First-principles data

Sr2Ti6O11N2 (Cm) | HSE06 | calculated min. direct gap 3.09 eV | calculated band gap including spin-orbit coupling 3.09 eV
Na3Cu2FeO6 (C2/m) | r²SCAN+U | calculated min. direct gap 0.97 eV
HgZnSeS (R3m) | HSE06 | calculated min. direct gap 1.23 eV | calculated band gap including spin-orbit coupling 1.18 eV
BaBi2O4 (C2/m) | HSEsol | calculated min. direct gap 3.94 eV | crystallographic density D_x 7.00 g/cc | ΔE vs. competing phases -30 meV/atom
spinel mercury thioindate | HSE06 | calculated min. direct gap 1.78 eV [experiment: smallest direct gap 1.75 eV (optical reflection)]
spinel cadmium iron oxide | r²SCAN+U+rVV10 | calculated min. direct gap 2.44 eV [experiment: CdFe2O4 (alloy, Fd-3m): smallest direct gap 2.1 eV (film, 130 nm, optical absorption)]
Cs2SnAs2 (Ibam) | HSE06 | calculated min. direct gap 2.01 eV
HgAu2GeSeS3 (Cm) | HSE06 | calculated min. direct gap 1.50 eV | calculated band gap including spin-orbit coupling 1.30 eV | crystallographic density D_x 6.85 g/cc | ΔE vs. competing phases 121 meV/atom
monocalcium gallate (Pna2_1) | HSE06 | calculated min. direct gap 4.86 eV | calculated band gap including spin-orbit coupling 4.85 eV | crystallographic density D_x 4.39 g/cc | ΔE vs. competing phases 1 meV/atom
CuMgInTe3 (C2221) | HSE06 | calculated min. direct gap 1.52 eV | calculated band gap including spin-orbit coupling 1.29 eV | crystallographic density D_x 5.12 g/cc | ΔE vs. competing phases 12 meV/atom
CuGePSe (Pca2_1) | r²SCAN+rVV10 | calculated min. direct gap 0.62 eV | calculated band gap including spin-orbit coupling 0.43 eV
Ag2HgSnTe3S (Cm) | HSE06 | calculated min. direct gap 0.56 eV | calculated band gap including spin-orbit coupling 0.40 eV
ZnInAsSe (R3m) | HSE06 | calculated min. direct gap 0.95 eV | calculated band gap including spin-orbit coupling 0.82 eV | crystallographic density D_x 5.32 g/cc | ΔE vs. competing phases 46 meV/atom
Cs2Gd6N2Te7 (C2/m) | HSE06 | calculated min. direct gap 1.47 eV
Bi2Sn2Te5 (P-3m1) | HSE06 | calculated min. direct gap 0.70 eV | calculated band gap including spin-orbit coupling 0.00 eV
lithium bismuthate (R-3) | HSE06 | calculated min. direct gap 3.09 eV | calculated band gap including spin-orbit coupling 2.92 eV | crystallographic density D_x 7.01 g/cc | ΔE vs. competing phases 62 meV/atom [experiment: LiBiO3 (Pccn): optical gap 1.7 eV (diffuse reflectance)]
Fe6Ti4O15 (P-1) | r²SCAN+U | calculated min. direct gap 0.84 eV
NaInSn2 (P212121) | r²SCANh | calculated min. direct gap 0.95 eV | calculated band gap including spin-orbit coupling 0.62 eV | crystallographic density D_x 5.25 g/cc | ΔE vs. competing phases 1 meV/atom
Ba3CaSn2O6 (P-3m1) | HSE06 | calculated min. direct gap 2.87 eV | calculated band gap including spin-orbit coupling 2.57 eV
GaAlN2 (P3m1) | HSE06 | calculated min. direct gap 4.24 eV | crystallographic density D_x 4.76 g/cc | ΔE vs. competing phases 8 meV/atom
Sc2Zr5O13 (R3) | HSE06 | calculated min. direct gap 5.58 eV
Ca2AgSbO6 (P2_1/c) | HSE06 | calculated min. direct gap 2.71 eV
La2ZnO4 (Pnma) | HSEsol | calculated min. direct gap 4.35 eV | calculated band gap including spin-orbit coupling 4.29 eV | crystallographic density D_x 5.76 g/cc | ΔE vs. competing phases 43 meV/atom
SrAg2SiSe4 (I222) | HSE06 | calculated min. direct gap 1.34 eV
Hg3BeSe4 (I-42m) | HSE06 | calculated min. direct gap 0.80 eV | calculated band gap including spin-orbit coupling 0.67 eV
Li5Ni7O12 (C2) | r2SCAN | calculated min. direct gap 0.55 eV
Zn2Si2SbAs3 (C2) | HSE06 | calculated min. direct gap 1.39 eV
MgMo2O4 (Fd-3m) | r²SCAN+U | calculated min. direct gap 3.36 eV
RbScSe2 (R-3m) | HSE06 | calculated min. direct gap 3.12 eV | calculated band gap including spin-orbit coupling 2.13 eV
YGG (Ia-3d) | HSE06 | calculated min. direct gap 5.35 eV | calculated band gap including spin-orbit coupling 5.34 eV [experiment: band gap 6.6 eV (garnet, 298 K), optical gap 5.5 eV (295 K, absorption onset)]
AgSbSe (Pnma) | HSE06 | calculated min. direct gap 0.63 eV | calculated band gap including spin-orbit coupling 0.47 eV
LiNiCoO4 (Imma) | r2SCAN | calculated min. direct gap 0.40 eV